compound & space group & theory & average volume per atom [Å3/atom] & measured \\
\hline
CuBa$_2$TeO$_6$ & C2/m & revPBE+D3 & 14.5 & CuBa2TeO6 (I4/m): volume = 13.50 Å³/atom (diffraction) \\
HgBaS$_2$ & Pmc2$_1$ & revTPSS & 28.1 & volume = 27.86 Å³/atom (296 K, diffraction) \\
Lu$_7$CsS$_{11}$ & Cmce & vdW-DF-cx & 24.6 & volume = 25.13 Å³/atom (293 K, diffraction) \\
CdTm$_2$S$_4$ thiospinel & - & RPBE & 25.8 & - \\
hexagonal MnPtGa & P63/mmc & r²SCANh & 15.3 & volume = 15.08 Å³/atom (diffraction) \\
AlV$_2$C MAX phase & - & r²SCANh & 11.7 & - \\
Lu$_5$Ge$_3$ & P6$_3$/mcm & vdW-DF2 & 24.6 & - \\
α-WB & I4$_1$/amd & DFT (PBE) & 10.5 & volume = 10.27 Å³/atom (diffraction) \\
MgSiO$_3$ ilmenite & - & DFT (PBEsol) & 8.8 & volume = 8.75 Å³/atom (diffraction) \\
BaAg2SnS4 & I222 & HSE06 hybrid DFT & 25.6 & volume = 24.78 Å³/atom (diffraction) \\
hexagonal MnAs & - & optB88-vdW & 16.0 & MnAs (Pnma): volume = 16.73 Å³/atom (diffraction) \\
ZrAu2 & I4/mmm & r²SCAN+D3 & 18.5 & - \\
cubic AlN & F-43m & r²SCANh & 10.4 & AlN (P63mc): volume = 10.43 Å³/atom (diffraction) \\
argyrodite-type Ag$_7$AsS$_6$ & - & LAK & 22.6 & volume = 20.52 Å³/atom (diffraction) \\
InNd4S9Sb & No. 96 & optB88-vdW & 24.2 & volume = 23.53 Å³/atom (293 K, diffraction) \\
CaC$_2$ & I4/mmm & rVV10 & 15.9 & CaC2 (P-1): volume = 16.32 Å³/atom (diffraction) \\
NaCl-type CaTe & - & r2SCAN meta-GGA & 32.6 & volume = 31.93 Å³/atom (diffraction) \\
fluorite-type HgF$_2$ & - & HSEsol & 13.8 & volume = 14.17 Å³/atom (diffraction) \\
TbRbSe$_2$ & R-3m & r²SCANh & 30.8 & volume = 30.37 Å³/atom (153 K, diffraction) \\
AuRbCl$_4$ & C2/c & vdW-DF-cx & 29.0 & volume = 29.33 Å³/atom (diffraction) \\
CaTe2O5 & P21/c & DFT-LDA & 15.7 & volume = 16.87 Å³/atom (293 K, diffraction) \\
CeCo3B2 & P6/mmm & rev-vdW-DF2 & 10.9 & volume = 11.23 Å³/atom (diffraction) \\
WAl$_6$Ca$_4$O$_{16}$ & I-43m & BLYP & 15.9 & volume = 14.85 Å³/atom (diffraction) \\
Cu3SbSe3 & Pnma & r²SCAN+D3 & 20.2 & volume = 20.70 Å³/atom (diffraction) \\
B11 AgZr & P4/nmm & RPBE & 20.9 & volume = 19.85 Å³/atom (diffraction) \\
Pt$_3$Li$_2$B & P4$_3$32 & HSE06+D3 & 12.4 & volume = 12.84 Å³/atom (diffraction) \\
antifluorite K2O & Fm-3m & DFT (PBE) & 22.6 & volume = 22.22 Å³/atom (diffraction) \\
K$_2$Mn(SO$_4$)$_2$·2H$_2$O & P-1 & BEEF-vdW & 12.8 & volume = 11.94 Å³/atom (diffraction) \\
CsSbSe$_2$ & P2$_1$/c & AM05 & 36.6 & volume = 35.65 Å³/atom (diffraction) \\
rocksalt AgBr & Fm-3m & HSE06+D3 & 23.2 & volume = 24.07 Å³/atom (diffraction) \\
InHfPd$_2$ & Fm-3m & DFT (PBEsol) & 17.2 & - \\
Li2In2SiS6 & Cc & LAK & 22.9 & volume = 21.87 Å³/atom (296 K, diffraction) \\